Crystal & Space group & System & Method & Remark & Result & expt. \\
\hline
ordered W$_{0.5}$Mo$_{0.5}$ & Cmmm & - & revPBE & doubtful: it includes the strain energy of another functional's geometry & energy relative to the Imma phase 5.57 meV/atom & - \\
LuF$_3$ & P$\bar{3}$m1 & at p = 4 GPa & GW (G0W0@PBE) & doubtful & calculated band gap E$_g$ 7.18 eV & - \\
rutile-type NiF$_2$ & - & (001) in-plane biaxial strain of -1.2% & DFT (PBEsol) & - & strain along the (001) plane normal 1.136 % & - \\
Mn$_3$NiN & P4/mmm & [110] axis strained uniaxially by +0.5% & DFT (PBEsol) & - & near-Fermi-level density of states (DOS, window half-width ≈ 0.2 eV) 0.938 states/eV per atom; spin polarization near the Fermi level 49.31 %; maximum local spin moment 2.734 Bohr magnetons; E$_{strain}$ 0.228 meV/atom & - \\
La2Ni7 & R-3m & -1% biaxial strain in the (0001) plane & DFT (PBEsol) & - & a-axis lattice constant 4.902 Å; cell length c 36.66 Å; mass per unit volume 8.995 g/cm3; mean nearest-neighbour distance 2.526 Å; minimum first-shell coordination distance d$_{min}$ of Ni 2.426 Å; maximum distance from Ni to its first-shell neighbors 2.816 Å & unstrained La2Ni7 (Ce2Ni7 type, P63/mmc): density = 8.36 g/cm³ (X-ray density, X-ray powder diffraction) \\
hcp Ni & P63/mmc & - & DFT (PBEsol) & - & volume 10.4 Å³/atom & Ni (Fm-3m): volume = 10.94 Å³/atom (diffraction) \\
Sc$_2$BiRuO$_6$ & R3 & - & MACE-MPA-0 (machine-learned potential) & - & wavenumber of the lowest-lying optical phonon at the Brillouin zone centre (negative if imaginary) 109.0 cm^-1 & - \\
K$_3$MoF$_6$ & Fm$\bar{3}$m & - & LAK & - & net magnetization 0.30 μ_B/atom & - \\
Fe$_4$N & Pm$\bar{3}$m & [001] axis strained uniaxially by -0.5% & rSCAN & doubtful & E$_{strain}$ 0.207 meV/atom; uniaxial stress (tension positive) -1.153 GPa & - \\
ordered MgS0.25Se0.25Te0.5 & R3m, #160 & - & DFT (PBEsol) & - & mass per unit volume 3.365 g/cm3; mean nearest-neighbour distance 2.596 Å; a-axis lattice constant 4.313 Å; cell length c 42.59 Å; mean bond length between the Mg site and its 4 nearest neighbours 2.654 Å & - \\
AlB$_7$N$_8$ & Cmm2 & -3% strain along [001], no Poisson relaxation & GFN1-xTB (tight binding) & - & E$_{strain}$ 20.03 meV/atom; uniaxial stress (tension positive) -21.55 GPa & - \\
grattarolaite (Fe$_3$PO$_7$) & - & - & DFT (r2SCAN) & not the ground state; without LO-TO splitting & highest-frequency Γ mode without LO–TO splitting 1047 cm^-1 & - \\
VSSe & P$\bar{6}$m2 & - & r2SCAN+rVV10 & - & net magnetization 0.31 μ_B/atom & - \\
KYZr2O6 & P4/mmm & - & SCAN & doubtful & directionally averaged hole effective mass (harmonic mean) 1.347 m_e & - \\
rock-salt HfN & Fm$\bar{3}$m & (001) in-plane biaxial strain of -1.5% & DFT (r2SCAN) & - & mass per unit volume 14.27 g/cm3; mean nearest-neighbour distance 2.222 Å; minimum first-shell coordination distance d$_{min}$ of Hf 2.222 Å; maximum distance from Hf to its first-shell neighbors 2.269 Å; strain along the (001) plane normal 0.590 % & unstrained HfN (NaCl type, Fm-3m): density = 13.8 g/cm³ (X-ray density) \\
CrPS$_4$ & C2/m & (001) in-plane biaxial strain of -1.5% & rev-vdW-DF2 & - & net magnetization 0.50 μ_B/atom & - \\